First-principles data

compound  symmetry  system  expt.  theory  remark  result
InGaAl2N3P  Ima2  -  -  PET-OMat-S (machine-learned potential)  -  formation enthalpy -0.5 eV per atom
B2PSb  R3m  -  -  PBEsol  -  calculated band gap 0.2 eV
AlCu4Ni2  R3m  biaxially strained by -1.6% in the (0001) plane  -  HSE03  -  calculated band gap 0.0 eV
Hf2MnNi3  R-3m  spins parallel  -  SCAN+rVV10  -  electronic DOS in a window of about ±0.4 eV centered on the Fermi energy 0.707 states/eV per atom; spin polarization near EF -25.53 %; max. atomic spin moment ms 2.962 μB
BaIrK2O4  I-4m2  +2% biaxial strain parallel to (001), zero out-of-plane strain  -  MACE-MPA-0 (machine-learned potential)  -  ΔE vs. the undeformed cell 6.565 meV per atom; mean in-plane normal stress in the tension-positive convention 2.747 GPa
Nb9Ti  P4/mmm  -  -  r2SCAN  -  electronic DOS in a window of about ±0.2 eV centered on the Fermi energy 1.552 states/eV per atom
UO3 (uranyl oxide)  P6/mmm  -  UO3 (phase not stated): density = 7.3 g/cm³  r2SCAN  -  a 3.893 Å; unit-cell edge length c 4.116 Å; theoretical density 8.790 g/cm3; mean nearest-neighbour distance 2.153 Å
Mg2O5Te  Cmcm  -  -  PBEsol  doubtful: two programs disagree under PBEsol  photon energy at which the absorption coefficient reaches 10 μm⁻¹ 3.819 eV; n(589 nm) 1.961; n(193 nm) 2.019
C6H4BBrO2  C2/c  -0.75% biaxial strain in the (001) plane  unstrained C6H4BBrO2 (C2/c): volume = 12.09 Å³/atom (120 K, diffraction)  rVV10  -  volume 11 Å^3/atom
AgNiRh5  R3m  -  -  PBEsol  -  electronic DOS in a window of about ±0.2 eV centered on the Fermi energy 1.302 states/eV per atom; spin polarization near EF -6.66 %; max. atomic spin moment ms 0.391 μB
Co8Ni  I4/mmm  -  -  MACE-MPA-0 (machine-learned potential)  -  lowest optical phonon frequency at Γ (imaginary shown as negative) 161.8 cm^-1
CdGeO6Te  P-31m  -  -  rev-vdW-DF2  -  volume 13 Å^3/atom
C10F8  P21/c  -  -  HISS  -  calculated direct gap Eg,dir 4.266 eV
Pt4Sb4Zr3  I-42m  -  -  HSE06  doubtful: it includes the strain energy of another functional's geometry  formation enthalpy -1.1 eV per atom
Li4NbO12Ta3  Im-3m  -  -  HSE06  -  theoretical density 5.893 g/cm3; mean nearest-neighbour distance 2.121 Å; a 7.841 Å; average distance from the Li site to its 12 nearest neighbors 2.772 Å
Co2MoTi  I4/mmm  at p = 10 GPa  -  r2SCAN-L  -  calculated band gap 0.0 eV
CaYCo  Cmcm  spins alternating (100) planes  -  r2SCAN  -  volume 28 Å^3/atom
La2NiO4  I4/mmm  biaxially strained by +2% in the (001) plane  unstrained La2NiO4 (phase not stated): ordered moment = 1.68 μB (for Ni, neutron diffraction)  revTPSS  -  electronic DOS in a window of about ±0.2 eV centered on the Fermi energy 0.178 states/eV per atom; spin polarization near EF -59.43 %; max. atomic spin moment ms 1.415 μB
As3Nb4P3Ta2  Cm  -  -  PBEsol  -  formation enthalpy -0.9 eV per atom
P4Te3  R-3m  -  -  SevenNet-l3i5 (machine-learned potential)  doubtful: it relaxed to a cell whose proportions differ from the given one's by over 8%  compression modulus 28 GPa
LaPtGe2  Cmcm  +3.6% uniaxial strain along [010], other dimensions held  -  r2SCAN  -  calculated band gap 0.0 eV
SrAuGe2  Cmcm  +1% biaxial strain in the (001) plane  -  BEEF-vdW  -  electronic DOS in a window of about ±0.2 eV centered on the Fermi energy 0.369 states/eV per atom
Pt2S7Se3Zr3  P3m1  -  -  r2SCAN+D3(BJ)  -  volume 22 Å^3/atom
CrMo3  Fm-3m  at 5 GPa  -  HSE06  -  polycrystalline Poisson's ratio ν (Hill average) 0.291; longitudinal wave speed cL in a polycrystal 7.062 km s⁻¹; vt (polycrystal) 3.836 km s⁻¹; Debye characteristic temperature from elastic data 526.4 K